DFT results

P4SeS5 [Cm], at 0.5 GPa; PET-MAD-S 1.6+D3(BJ) (machine-learned potential) (remark: without LO-TO splitting); highest-frequency Γ mode without LO–TO splitting: 458 1/cm
rhombohedral TiSiC2 [R3m], -2% biaxial strain in the (0001) plane; r2SCAN meta-GGA (remark: without LO-TO splitting); highest-frequency Γ mode without LO–TO splitting: 783 1/cm
hexagonal GaP [P63mc], on the lattice of GaAs; PBEsol+D3(BJ) (remark: without LO-TO splitting); highest-frequency Γ mode without LO–TO splitting: 324 1/cm; vs experiment: unstrained GaP (zinc blende, F-43m): highest zone-centre phonon = 367 cm⁻¹ (Raman spectroscopy)
monoclinic PtHfS4 [P2/m], -3.6% biaxial strain in the (100) plane, other dimensions held; PBE+D3(BJ) (remark: without LO-TO splitting); highest-frequency Γ mode without LO–TO splitting: 368 1/cm
tetragonal InTlClBr [P4mm]; DFT (PBEsol) (remark: without LO-TO splitting); highest-frequency Γ mode without LO–TO splitting: 137 1/cm
tetragonal CdKSb [P4/nmm], -0.75% uniaxial strain along [110]; AM05 (remark: without LO-TO splitting); highest-frequency Γ mode without LO–TO splitting: 143 1/cm
monoclinic V2RuHfS8 [P2/m]; MACE-MPA-0 (machine-learned potential) (remark: without LO-TO splitting); highest-frequency Γ mode without LO–TO splitting: 360 1/cm
monoclinic TiSiO4 [C2]; rigid-ion Morse (force field) (remark: without LO-TO splitting); highest-frequency Γ mode without LO–TO splitting: 1066 1/cm
orthorhombic TlInTe [Pnma], on the lattice of AgTlTe; DFT (PBEsol) (remark: without LO-TO splitting); highest-frequency Γ mode without LO–TO splitting: 176 1/cm
tetragonal ZnMn2Ni [P4/mmm]; MACE-MPA-0 (machine-learned potential) (remark: without LO-TO splitting); highest-frequency Γ mode without LO–TO splitting: 273 1/cm
cubic Mo2NbW [Fm-3m]; r2SCAN meta-GGA (remark: without LO-TO splitting); highest-frequency Γ mode without LO–TO splitting: 251 1/cm
tetragonal Bi2O2Se [I4/mmm]; DFT (PBEsol) (remark: without LO-TO splitting); highest-frequency Γ mode without LO–TO splitting: 433 1/cm
tetragonal GaAl2As3 [I-4m2], +2% biaxial strain in the (110) plane; SevenNet-l3i5 (machine-learned potential) (remark: without LO-TO splitting); highest-frequency Γ mode without LO–TO splitting: 361 1/cm
tetragonal VTiLa2O6 [P4/mmm]; CHGNet 0.3.0 (machine-learned potential) (remark: without LO-TO splitting); highest-frequency Γ mode without LO–TO splitting: 601 1/cm
cubic PbCsCl3, +0.8% biaxial strain in the (001) plane; SevenNet-0 (machine-learned potential) (remark: without LO-TO splitting); highest-frequency Γ mode without LO–TO splitting: 107 1/cm
trigonal In6SbAs5 [P3m1]; GFN1-xTB (tight binding) (remark: without LO-TO splitting); highest-frequency Γ mode without LO–TO splitting: 238 1/cm
tetragonal ordered ZnSe0.5Te0.5 [P-4m2], +2% uniaxial strain along [110]; DFT (PBE) (remark: without LO-TO splitting); highest-frequency Γ mode without LO–TO splitting: 181 1/cm
rhombohedral ordered Sc0.5In0.5N [R-3m], -0.75% biaxial strain in the (0001) plane; AM05 (remark: without LO-TO splitting); highest-frequency Γ mode without LO–TO splitting: 584 1/cm
CaMg2As2 [P-3m1], -0.8% biaxial strain in the (0001) plane; PBE+D4 (remark: doubtful: the cell isn't fully relaxed; without LO-TO splitting); highest-frequency Γ mode without LO–TO splitting: 277 1/cm
tetragonal AlCu2Ti [P4mm]; PET-OMat-S (machine-learned potential) (remark: without LO-TO splitting); highest-frequency Γ mode without LO–TO splitting: 296 1/cm
CuPt-ordered In0.5Ga0.5Sb, +1% biaxial strain in the (0001) plane; DFT-LDA (remark: without LO-TO splitting); highest-frequency Γ mode without LO–TO splitting: 206 1/cm
hexagonal PbTaSe2 [P-6m2]; DFT (PBEsol) (remark: without LO-TO splitting); highest-frequency Γ mode without LO–TO splitting: 280 1/cm
monoclinic V3WSi2Ge2 [Pm]; SevenNet-0 (machine-learned potential) (remark: doubtful: it relaxed to a cell whose proportions differ from the given one's by over 8%; without LO-TO splitting); highest-frequency Γ mode without LO–TO splitting: 405 1/cm
orthorhombic La4N2O3 [Pnnm]; DFT (PBE) (remark: without LO-TO splitting); highest-frequency Γ mode without LO–TO splitting: 564 1/cm